Computed values

BaMg2N2 (space group P-3m1, no. 164), at 3 GPa
functional: PET-OMat-S+D3(BJ) (machine-learned potential)
average volume per atom: 15 Å³/atom

In2CF2 (space group P-3m1, no. 164)
functional: GGA-PBEsol
shear modulus (VRH average): 46.11 GPa
VRH Young's modulus: 121.9 GPa
stiffness matrix element C11: 207.2 GPa
stiffness matrix element C12: 74.34 GPa
stiffness matrix element C13: 99.49 GPa
stiffness matrix element C33: 112.4 GPa

tetragonal Pt2Si, -2% uniaxial strain along [001]
functional: HSE
lowest q = 0 optical phonon frequency ν_opt (minus sign if imaginary): 152.7 cm^-1

SiC (space group C2/m, no. 12)
functional: r²SCAN
average distance d_avg from C to the 4 nearest atoms: 1.801 Å

Ba2AuP (space group Fm-3m)
functional: GGA-PBEsol
remark: without LO-TO splitting
highest-frequency Γ mode without LO–TO splitting: 145 cm^-1

NaCaCdSb (space group F-43m, no. 216)
functional: PET-OMAD-S (machine-learned potential)
remark: without LO-TO splitting
highest-frequency Γ mode without LO–TO splitting: 168 cm^-1

AgSn (space group I41/amd, no. 141)
functional: r²SCAN
computed E_gap: 0.0 eV

BaSrF4 (space group P4/mmm, no. 123), 1 + 1 superlattice
functional: GGA-PBEsol
average electronic part of the relative permittivity: 2.357
Tr(κL)/3 at 300 K: 4.837 W m-1 K-1
κ_lat ⊥ c at 300 K: 5.124 W m-1 K-1
lattice thermal conductivity in the c direction at 300 K: 4.261 W m-1 K-1
orientation-averaged phonon thermal conductivity at 300 K for isotopically pure material: 4.844 W m-1 K-1
direction-averaged n(0): 1.535

Ir2PdLi3 (space group Cmmm, no. 65)
functional: r²SCAN
crystallographic density Dx: 11.38 g/cm^3
mean nearest-neighbour distance: 2.444 Å
unit-cell edge length a: 4.228 Å
c-axis lattice parameter: 2.775 Å
average distance from the Li site to its 8 nearest neighbors: 2.543 Å

pyrite-type SiO2 (space group Pa-3, no. 205), at 1.5 GPa
functional: r²SCAN
unit-cell edge length a: 4.437 Å
crystallographic density Dx: 4.569 g/cm^3
mean nearest-neighbour distance: 1.813 Å
minimum first-shell distance around Si: 1.813 Å
longest Si bond length in the first coordination shell: 1.813 Å
volume change: -0.423 %
experimental value: SiO2 (hexagonal quartz-like) at ambient pressure: density = 2.65 g/cm³

Au2Al2Se3S (space group P1)
functional: SevenNet-0 (machine-learned potential)
formation energy: -0.6 eV/atom

WRu2Ni (space group P4/mmm, no. 123), -1% uniaxial strain along [001]
functional: r²SCAN
near-Fermi-level density of states (DOS, window half-width ≈ 0.2 eV): 0.516 states/eV per atom
average Fermi velocity: 5.067 10⁵ m/s
ΔE vs. the undeformed cell: 0.925 meV/atom
uniaxial stress σ (positive in tension): -2.359 GPa

Ba2MgIn3 (space group Cm, no. 8), -1.5% biaxial strain in the (001) plane
functional: HISS
near-Fermi-level density of states (DOS, window half-width ≈ 0.2 eV): 0.391 states/eV per atom
ΔE vs. the undeformed cell: 3.663 meV/atom
average in-plane normal stress (+ tensile, − compressive): -1.212 GPa

Ba2CN2I2 (space group C2/m, no. 12)
functional: r²SCAN
remark: doubtful
conduction-band effective mass: 0.90 mₑ

ScCo3B2 (space group P6/mmm), +2% uniaxial strain along [11-20]
functional: r2SCAN+rVV10
average volume per atom: 10 Å³/atom
experimental value: unstrained ScCo3B2 (P6/mmm): volume = 10.27 Å³/atom (diffraction)

Pb4At5I3 (space group Cm, no. 8)
functional: BEEF-vdW
conduction-band effective mass: 0.31 mₑ